According to r²SCAN+U, FeScNbO6 in P1 has a largest local moment of 3.25 μB, a net magnetization of 0.00 T and a lowest energy among non-FM spin configurations, referenced to FM of -1 meV per magnetic atom.

At the r2SCAN level, CIPS (CuInP₂S₆) in Cc shows a mass per unit volume of 3.26 g/cm3, a decomposition energy (negative if stable) of 0 meV/atom and a cohesive energy (E_coh) of 3.53 eV per atom.

At the r2SCAN level, MoRe2Se4 in P-1 shows a bulk modulus B_0 of 51 GPa.

According to a fit to the RPA's screening (on r²SCAN's bands), calcite-type AlBO3 in R-3c has an inverse screening length of 1.56 Å⁻¹.

According to r²SCAN+D4, PH₂I₂ in C2 has a mass per unit volume of 3.69 g/cm3 and a decomposition energy (negative if stable) of 43 meV/atom.

According to r²SCAN+rVV10, Na3P in Fm-3m has a volume of 20.5 Å3/atom. When Na3P (P63/mmc) is measured, the volume is 23.32 Å³/atom (165 K, diffraction).

According to r2SCAN, Cu2TiCl6 in P-3 has a net spin moment of 0.00 μB/atom.

According to r²SCAN+D4, NbIBr₃ in Immm has a volume of 31.9 Å3/atom.

At the r2SCAN level, LuScBe₂Ga₂ in P6̄m2 shows a mass per unit volume of 6.47 g/cm3, a decomposition energy (negative if stable) of 16 meV/atom, a cohesive energy (E_coh) of 4.10 eV per atom and a density of states at the Fermi level of 0.26 per eV per atom.

According to PBE, Os₂ZrSi in Fm3̄m has a net spin moment of 0.00 μB/atom.

At the r²SCAN+rVV10 level, SrHf₂Se₄ in Cmcm shows a volume of 23.9 Å3/atom.

At the PBE level, CuCo₃O₆ in R3 shows a volume of 9.0 Å3/atom.

According to PBE, EuBeSiO4 in Cc has a volume of 12.2 Å3/atom.

According to r2SCAN, LaZrSi in P4/nmm has a mass per unit volume of 5.64 g/cm3, a decomposition energy (negative if stable) of 66 meV/atom, a cohesive energy (E_coh) of 5.41 eV per atom and a density of states at the Fermi level of 0.80 per eV per atom.

According to r²SCAN+U, with Eu²⁺ and U = 5 eV, EuSc₂O₄ in Cmcm (U: 5, valence: 2) has an uppermost filled 4f level position calculated with r2SCAN + Hubbard U of 2.3 eV and a lowest-lying empty 4f level position calculated with r2SCAN + Hubbard U of 12.8 eV.

At the r²SCAN+rVV10 level, Ba₂TiNbS₆ in P6̄m2 shows a mass per unit volume of 4.38 g/cm3, a decomposition energy (negative if stable) of -11 meV/atom, a cohesive energy (E_coh) of 5.35 eV per atom and a density of states at the Fermi level of 0.08 per eV per atom.

At the PBE level, LuMgRhSn in F4̄3m shows a calculated bandgap of 0.13 eV.

According to HSE06, BiSbPoS₂ in P2₁/c has a calculated bandgap of 1.32 eV.

According to a learned potential, which relaxed it where DFT didn't, ScTi3S6 in P1 has a MLIP equilibrium volume V_0 of 18.17 Å3/atom, an E_form (relaxed and evaluated with an ML potential) of -1.685 eV per atom and an energy above hull after MLIP-only relaxation of 41 meV/atom.

According to r²SCAN+U, CoH₂F₄(HF₂) in P1̄ has a volume of 12.3 Å3/atom.

According to r2SCAN, LiCrTe₂ in Fd3̄m has a mass per unit volume of 5.52 g/cm3, a decomposition energy (negative if stable) of 34 meV/atom and a cohesive energy (E_coh) of 3.12 eV per atom.

According to HSEsol, Li6TeS2 in P-62m has a volume of 16.1 Å3/atom.

At the HSE06 level, LaCe₂I₂Br₅ in I4/mmm shows a calculated bandgap of 0.34 eV.

At the PBE level, half-Heusler MgPtSb in F4̄3m shows a formation enthalpy of -0.70 eV per atom.